DFT results

spinel Cr2ZnSe4 by hybrid DFT (HSE06) -> volume 21.0 Å^3/atom
magnesium oxide (MgO) by r²SCANh -> high-frequency relative permittivity 2.92 [measured: electronic permittivity = 2.95 (NaCl type, infrared reflectivity oscillator fit)]
chalcopyrite CdGeAs2 by r²SCAN+D3 -> effective isotropic shear modulus μ 31.4 GPa, effective isotropic Young modulus Y 80.9 GPa, orientation-averaged Poisson's ratio 0.290, C11 95.3 GPa, C12 49.0 GPa, C13 51.4 GPa [measured: shear modulus = 29.5 GPa, Young's modulus = 76 GPa, Poisson's ratio = 0.315, C11 = 98 GPa (single crystal), C12 = 60.5 GPa (single crystal), C13 = 59.7 GPa (chalcopyrite, single crystal, 290 K, ultrasonic wave velocity)]
cubic spinel Ge3N4 by SCAN -> cell length a 8.228 Å [measured: a = 8.213 Å (γ, spinel)]
L12-ordered Pt3Cr by DFT (LDA) -> ΔE_f -0.19 eV/atom
monoclinic SnCaSiO5 [No. 15] by revPBE -> C33 181 GPa, C44 40.5 GPa, C66 42.7 GPa
LiGaO2 [Pna21] by revPBE+D3 -> calculated E_g 3.38 eV [measured: band gap = 5.2 eV]
orthorhombic cesium magnesium tin selenide (Cs2MgSn3Se8) [No. 19] by r²SCAN+rVV10 -> calculated E_g 1.65 eV [measured: band gap = 1.92 eV (orthorhombic)]
orthorhombic potassium copper thorium sulfide (K3Cu3Th2S7) [No. 63] by r²SCAN+rVV10 -> calculated E_g 1.57 eV [measured: optical gap = 2.49 eV (at an unstated temperature, by optical spectroscopy)]
sodium chloride (NaCl) by vdW-DF2 -> volume 22.9 Å^3/atom [measured: volume = 22.42 Å³/atom (295 K, diffraction)]
monoclinic sodium vanadium oxide (NaV2O4) [No. 15] by vdW-DF3-opt2 -> ΔE_f -2.42 eV/atom
rock salt CdO by rev-vdW-DF2 -> cell length a 4.725 Å [measured: a = 4.695 Å (298 K)]
Heusler AlNbNi2 by r²SCAN0 -> net magnetic moment μ 0.03 Bohr magnetons per atom
orthorhombic barium manganese fluoride (BaMnF4) [No. 36] by r²SCAN+rVV10 -> ΔE_f -3.58 eV/atom
CsCl-type CsI by SCAN -> effective isotropic shear modulus μ 7.84 GPa, effective isotropic Young modulus Y 19.6 GPa, orientation-averaged Poisson's ratio 0.247, C11 25.3 GPa, C12 6.7 GPa, C13 6.7 GPa [measured: shear modulus = 7.1 GPa (cubic, polycrystal, 293 K), Young's modulus = 18 GPa (cubic, polycrystal, 293 K), Poisson's ratio = 0.26 (CsCl type), C11 = 24.5 GPa (CsCl structure, single crystal, 298 K, adiabatic, ultrasonic), C12 = 6.6 GPa (CsCl structure, 298 K, adiabatic)]
cubic zinc sulfide (ZnS2) [No. 205] by vdW-DF2 -> volume 19.8 Å^3/atom
diaspore (AlO2H) by HSEsol -> effective isotropic shear modulus μ 128 GPa, effective isotropic Young modulus Y 306 GPa, orientation-averaged Poisson's ratio 0.197, C11 367 GPa, C12 99.9 GPa, C13 84.1 GPa [measured: shear modulus = 117.2 GPa (by Brillouin spectroscopy, on a single crystal)]
211 MAX phase AlTa2C by r²SCAN+rVV10 -> effective isotropic shear modulus μ 131 GPa, effective isotropic Young modulus Y 326 GPa, orientation-averaged Poisson's ratio 0.243, C11 364 GPa, C12 137 GPa, C13 137 GPa [measured: shear modulus = 121 GPa (polycrystal, experiment), Young's modulus = 292 GPa (211 MAX phase), Poisson's ratio = 0.2 (211 MAX phase)]
zinc-blende GaN [F-43m] by SCAN -> ΔE_f -0.59 eV/atom [measured: GaN (P63mc): formation enthalpy = -37.7 kcal/mol, or -0.817 eV/atom (N2 equilibrium pressure)]
orthorhombic cesium mercury tin selenide (Cs2HgSn3Se8) [No. 19] by MS2 -> cell length a 8.064 Å, unit-cell parameter b 13.091 Å, cell length c 18.751 Å [measured: a = 7.92, b = 12.666, c = 18.538 Å (293 K, diffraction, on the paper's own axes)]
tetragonal copper iron sulfide (CuFeS2) [No. 122] by DFT (PBEsol) -> volume 16.9 Å^3/atom [measured: volume = 18.22 Å³/atom (diffraction)]
rock salt SrS by DFT (PBEsol) -> volume 26.6 Å^3/atom [measured: volume = 27.27 Å³/atom (diffraction)]
perovskite YTiO3 [Pnma] by DFT (LDA) -> cell length a 5.585 Å, unit-cell parameter b 7.509 Å, cell length c 5.208 Å [measured: a = 5.69, b = 7.583, c = 5.318 Å (127 K, diffraction, on the paper's own axes)]
tetragonal iron arsenide (Fe2As) [No. 129] by revPBE -> spin moment of iron 2.54 μ_B [measured: ordered moment = 2.05 μB (Cu2Sb type, for Fe, M(II) site)]